Calculated properties

Q: What does GW (G0W0 from r2SCAN) give for Cu2InAlSe2S2 (P1)?
A: The theoretical least direct gap is 1.74 eV, the theoretical band gap with spin-orbit coupling is 1.73 eV and the theoretical least direct gap with spin-orbit coupling is 1.73 eV.

Task: estimate the GW (G0W0 from r2SCAN) result for PtSSn (Pca21).
Answer: theoretical least direct gap 1.12 eV, theoretical band gap with spin-orbit coupling 0.89 eV and theoretical least direct gap with spin-orbit coupling 1.12 eV

Task: estimate the G0W0 from PBE result for O5S2Sm2Ti2 (I4/mmm) (r2SCAN-optimized structure) (remark: 4f levels left out).
Answer: theoretical least direct gap 2.37 eV
Measurements on it find a band gap of 2.13 eV.

Task: estimate the GW (G0W0 from HSE06) result for AsCdSbSn (Cc).
Answer: theoretical least direct gap 0.20 eV

Q: What does r2SCAN+rVV10 give for BaTe2 (C2/m)?
A: The theoretical least direct gap is 0.09 eV and the theoretical band gap with spin-orbit coupling is 0.05 eV.

Task: estimate the DFT-HSE06 result for C12H16N4Na (C2/c).
Answer: theoretical least direct gap 1.08 eV

Q: What does DFT-HSE06 give for Cl7Fe2Tl2 (Cm)?
A: The theoretical least direct gap is 2.40 eV and the theoretical band gap with spin-orbit coupling is 2.37 eV.

Task: estimate the G0W0 from r2SCAN, plus r2SCAN's shift by spin-orbit coupling result for CuAlTe2 (I-42d) (on the r2SCAN+rVV10 structure).
Answer: theoretical least direct gap 2.24 eV
Measurements on it find a band gap of 2.06 eV (chalcopyrite, 300 K).

Task: estimate the GW (G0W0 from HSE06) result for IrGa3 (P42/mnm).
Answer: theoretical least direct gap 0.31 eV

Task: estimate the G0W0 from r2SCAN, plus r2SCAN's shift by spin-orbit coupling result for Ag2O4W (Pnn2) (r2SCAN-optimized structure).
Answer: theoretical least direct gap 3.19 eV
Experimentally, it has an optical gap of 3.22 eV (at an unstated temperature, on a commercial sample).

Q: What does GW (G0W0 from r2SCAN) give for Cu3SeTaTe3 (R3m)?
A: The theoretical least direct gap is 2.46 eV, the theoretical band gap with spin-orbit coupling is 1.83 eV and the theoretical least direct gap with spin-orbit coupling is 2.39 eV.

Task: estimate the DFT-HSE06 result for C2LiO6Pb (R-3).
Answer: theoretical least direct gap 1.21 eV and theoretical band gap with spin-orbit coupling 0.91 eV